First-principles data

[optB88-vdW] Pd4CuGaAs (P4/mmm) (remark: doubtful): electronic DOS in a window of about ±0.2 eV centered on the Fermi energy = 0.491 states/eV per atom
[r2SCAN] CdMg₂Se₂Te (Cmc2₁), uniaxial strain ∥ [100]: -1% (remark: without LO-TO splitting): highest-frequency Γ mode without LO–TO splitting = 290 cm-1
[r2SCAN+D3(BJ)] LiYTeSe (R3m): E_f = -1.76 eV atom⁻¹
[LMBJ] Na3In2GaO6 (P-31m): calculated Eg (direct) = 5.051 eV
[rVV10] 2H-molybdenum ditelluride (P6₃/mmc), uniaxial strain ∥ [0001]: +2%: cell volume per atom = 27.0 Å³ per atom; vs expt.: unstrained MoTe2 (P63/mmc): volume = 24.96 Å³/atom (diffraction)
[MACE-MPA-0 (machine-learned potential)] Cs₆OTeS (P3m1) (remark: doubtful: the cell and its end members may not have kept one structure): Cs₆OTe₂–Cs₆OS₂ mixing energy (P3̄m1 endmembers as reference) = 16.41 meV/atom
[r2SCAN] MgBaPF (P4/nmm): cell parameter a = 4.313 Å, lattice parameter c = 9.508 Å, crystal density = 3.973 g/cc, mean NN distance = 2.617 Å; vs expt.: a = 4.31, c = 9.503 Å (LaOAgS-type (1111) tetragonal, 293 K, powder XRD)
[BEEF-vdW] Zn₂MgSe₃ (P4̄m2): directional harmonic mean hole mass ⟨1/mh*⟩⁻¹ = 0.383 m_e
[GAM] Hf₄AlN₄ (I4/m), 4 GPa: electronic DOS in a window of about ±0.2 eV centered on the Fermi energy = 0.468 states/eV per atom
[r2SCAN] CuLaSb (I4₁md): ρλ along the c-axis = 33.03 10⁻¹⁶ Ω m²
[LDA (VWN)] MnPt (Pm3̄m) (remark: not the ground state): electronic DOS in a window of about ±0.2 eV centered on the Fermi energy = 0.650 states/eV per atom, Fermi-surface average of vF = 5.453 10⁵ m/s, spin polarization P close to the Fermi level = -39.36 %, maximum local spin moment = 3.750 μ_B; vs expt.: MnPt (ordered): ordered moment = 4.3 μB (for Mn, neutron diffraction)
[HSE06] ReNbB2 (Amm2): cell volume per atom = 10.5 Å³ per atom
[r2SCAN+SOC] AgRu₅MoW (Amm2): calculated Eg = 0.00 eV
[r2SCAN] LiNbO3-type MgTiO3 (R3c), +2% uniaxial strain along [11-20] (remark: without LO-TO splitting): highest-frequency Γ mode without LO–TO splitting = 790 cm-1; vs expt.: unstrained MgTiO3 (R-3): highest zone-centre phonon = 714 cm⁻¹ (powder, 293 K, Raman spectroscopy)
[PBEsol] MoLa₆O₁₂ (R3̄), +1.5% equibiaxial strain in (101̄0), other strain components zero (remark: without LO-TO splitting): highest-frequency Γ mode without LO–TO splitting = 690 cm-1
[r2SCAN] SnPtZnLi (F4̄3m): E_f = -0.52 eV atom⁻¹
[PBEsol] Sr2AlNbO6 (P4/mmm) (remark: doubtful): effective mass of electrons = 0.40 m_e
[PBEsol] Al4PAs3 (R3m): transverse wave speed cT in a polycrystalline solid = 3.474 km/s, elastic-constant Debye temperature TD = 409.1 K
[r2SCAN] cubic Ca2Sn (Fm-3m): cell volume per atom = 35.9 Å³ per atom
[PBEsol] zinc aluminate spinel (Fd3̄m): lowest q = 0 optical phonon frequency ν_opt (minus sign if imaginary) = 187.5 cm-1
[MS0] Ga₃P₂As (Imm2), constrained to the Al₃P₂As lattice: calculated Eg (direct) = 1.712 eV
[LDA] ordered In₀.₅Al₀.₅Au (P4/mmm): calculated Eg = 0.00 eV
[r2SCAN+D3(BJ)-ATM] ordered ScTe₀.₅S₀.₅ (R3m): E_f = -1.81 eV atom⁻¹
[PBEsol] AlGa₂Sr₂ (Immm): crystal density = 4.211 g/cc, mean NN distance = 2.877 Å, cell parameter a = 4.211 Å, lattice parameter b = 6.663 Å, lattice parameter c = 9.605 Å, average Ga-site bond length (10 nearest neighbors) = 3.183 Å